crystal, space group, case, functional, remark, result, experimental value
HfMoO₅, Cm, "(010) slab, 9.6 Å film", HSE06@PBE, -, E_vac − E_VBM 8.1 eV, -
CdCl₂ (cadmium chloride), R3̄m, -, PBE0@PBE, -, calculated E_gap 5.5 eV, "band gap = 6.4 eV (single crystal, near-normal-incidence reflectance)"
brucite MgH₂O₂, P3̄m1, "2D slab, 2 layers", PBE+D3(BJ), -, cleavage energy Ecl 0.6 J/m2, -
ordered Ta₀.₂₅Nb₀.₇₅Ru, Cmmm, -, PBEsol, -, calculated E_gap 0.0 eV, -
Zr₅CN₄, C2/m, -, PBEsol, -, shortest interatomic distance d_min 2.264 angstrom, -
β-gold monoselenide, -, "(010) slab, 5.6 Å film", r2SCAN, -, density of states N(E) averaged over approximately EF ± 0.2 eV 0.431 states/eV per atom, -
VSe₂ (vanadium diselenide), P3̄m1, "2D slab, 2 layers", PBE+D3(BJ), -, cleavage energy Ecl 0.6 J/m2, -
NiIn₂, I4/mcm, "(101) slab, 8.4 Å film", PBE, doubtful, density of states N(E) averaged over approximately EF ± 0.2 eV 0.562 states/eV per atom, -